* Nb2B3 (#63), dilute Hf dopant: DFT (r2SCAN) Hf solution enthalpy -2.17 eV, solution energy of Hf at the solubility limit 0.10 eV, ΔV per Hf atom 1.8 Å3
* Ag16Al16Te7Se24S (#5): HSEsol volume per atom 25.1 Å^3/atom
* brownmillerite Sr2In2O5 (#46): DFT (r2SCAN) mass density 5.73 g/cc, energy above the convex hull of competing phases 46 meV per atom, cohesive energy 4.87 eV per atom
* CaFe2O4 (Fd-3m): r²SCAN+U bulk modulus K 157 GPa [experiment: CaFe2O4 (Pnma): bulk modulus = 159 GPa (single crystal, single-crystal X-ray diffraction under pressure)]
* Fe2Ga3 (#164): DFT-PBEsol E_form -0.16 eV per atom
* Li3UO4 (#139): DFT (r2SCAN) magnetization M 0.00 Bohr magnetons per atom
* Cu3VSe4 (P-43m): derived from a search for surface states (r²SCAN) bulk bandgap retention at the surface with a semilocal functional 81 %
* α-alumina (#167), aluminum-site rhodium (RhAl): the study of a defect (r²SCAN, against HSE06's band edges) defect formation energy E_f (EF at midgap, most favorable chemical potentials) 0.81 eV
* Li4Ti5V3O16 (Cm): r²SCAN+U magnetization M 0.00 Bohr magnetons per atom
* Ag2GeTe2Se (201) (#36): r²SCAN+rVV10 (remark: perhaps lowered by a distortion) surface energy γ 0.35 J m⁻²
* double perovskite strontium copper tellurate: a search for hops corrected in HSE06 (with a learned potential, which alone relaxed some or all structures) HSE06 hybrid-functional 3D percolation barrier for oxygen vacancy hopping 1.53 eV
* TiNbN2 (#123): DFT (r2SCAN) volume per atom 10.2 Å^3/atom
* Ag2Ga2TeSe3 (#5): HSE06+D3 magnetization M 0.00 Bohr magnetons per atom
* Nd2O2(O2) (#12): hybrid DFT (HSE06) volume per atom 14.5 Å^3/atom
* defect zinc blende Si3P4: DFT (r2SCAN) bulk modulus K 78 GPa
* Na2Sn2Se3 (#14): hybrid DFT (HSE06) calculated energy band gap 1.54 eV
* In4SbAs3 (#215): r²SCAN+rVV10 G-modulus 26 GPa, Young's modulus E 68 GPa
* MoFe2B4 (015) (#71): DFT (r2SCAN) surface energy γ 2.26 J m⁻²
* BaLa3Sc4O11(OH) (#6): r²SCAN+U, at the ground state's structure estimated energy separation from the Ce³⁺ 5d state to the conduction band minimum 0.27 eV
* Mg3In (#194): r²SCAN+rVV10 E_form -0.11 eV per atom
* CuO (cupric oxide) (#216): DFT (r2SCAN) E_form -0.54 eV per atom [experiment: CuO (C2/c): formation enthalpy = -157 kJ/mol (298 K)]
* W7Mo (#229): DFT-PBEsol G-modulus 153 GPa, Young's modulus E 396 GPa
* ilmenite-type cobalt titanate (0001): RPBE DFT-RPBE CO adsorption energy -0.46 eV
* YBiTe3 (#160): rev-vdW-DF2 mass density 6.59 g/cc, energy above the convex hull of competing phases 22 meV per atom [experiment: YBiTe3 (Bi2Te2S type, R-3m): density = 6.78 g/cm³ (directly measured density)]
* NiSi3P4 (#121): the study of doping limits (r²SCAN, against HSE06's band edges) p-type doping limit above the VBM -0.92 eV
* HfPdSi (Pnma), (101) surface: DFT (r2SCAN) workfunction 3.93 eV
* Sc5Hf (#189), no spin: DFT (r2SCAN) mass density 4.61 g/cc, cohesive energy 4.37 eV per atom, DOS(EF) 1.796 per eV per atom
* ZrP2O6F2 (P-3m1): the RPA on parting layers (on PBEsol's orbitals, with r²SCAN+D4's spacing and relaxation) exfoliation energy per unit area at the RPA level 10.1 meV Å⁻²
* AgCdGaTe3 (#122): HSE06+D3 calculated Eg^dir 1.33 eV, calculated SOC-corrected band gap 1.10 eV, mass density 6.09 g/cc, energy above the convex hull of competing phases 10 meV per atom
* La3ZnSi3 (130) (#63): DFT (r2SCAN) surface energy γ 0.93 J m⁻²
* ThZnAsN (#129), no spin: DFT (r2SCAN) E_form -1.32 eV per atom
* L12 YPd3, hydrogen interstitial (H_{i}): DFT (r2SCAN) H–host binding energy for a single guest atom 0.32 eV, change in cell volume induced by one extra hydrogen atom 2.1 Å3, change in total magnetization of the cell upon insertion of one H atom 0.00 Bohr magnetons